First-principles data

θ-Al2Cu (I4/mcm) was studied in SevenNet-0 (machine-learned potential), where its atomic volume equals 14.8 A^3/atom. As measured, it has a volume of 14.96 Å³/atom (diffraction).
MgZnNa4Si2Se8 (Amm2) (at 3 GPa) was studied in HSE06, where its theoretical band gap E_g equals 2.39 eV.
Within r2SCAN, C5Mo3VW (Amm2, no. 38) is found to have a DOS within ~0.2 eV of E_F of 0.377 states/eV per atom.
Within r2SCAN0, FeBi2F8 (C2/m) (+1.5% biaxial strain in the (001) plane, other dimensions held) is found to have a largest atomic spin magnetic moment of 3.635 μ_B.
rock-salt SrO (Fm-3m) was studied in optB88-vdW (remark: doubtful), where its elastic stiffness constant C12 equals 46.03 GPa, its isotropic Poisson ratio (VRH) equals 0.228 and its speed of sound (longitudinal, polycrystalline) equals 5.983 km s⁻¹. When SrO (Fm-3m) is measured, the C12 is 42.5 GPa (single crystal, 240 K), the Poisson's ratio is 0.21 and the longitudinal speed of sound is 5.817 km/s (rock salt, single crystal, 298 K, Hill average from single-crystal constants, ultrasonic pulse).
Within DD-r2SCANH, C3H3BrO2 (Cmc21, no. 36) (at 3 gigapascals) is found to have a theoretical min. direct gap of 5.313 eV and a median energy of optical transitions of 11.91 eV.
As2In6N3P (P3m1, no. 156) (P3m1-ordered, unlike-pair fraction 33%) was studied in r2SCAN-L, where its DOS within ~0.4 eV of E_F equals 0.129 states/eV per atom.
Within rSCAN, tellurium tetrachloride (I41/amd, no. 141) is found to have an effective mass of electrons of 1.35 m_e.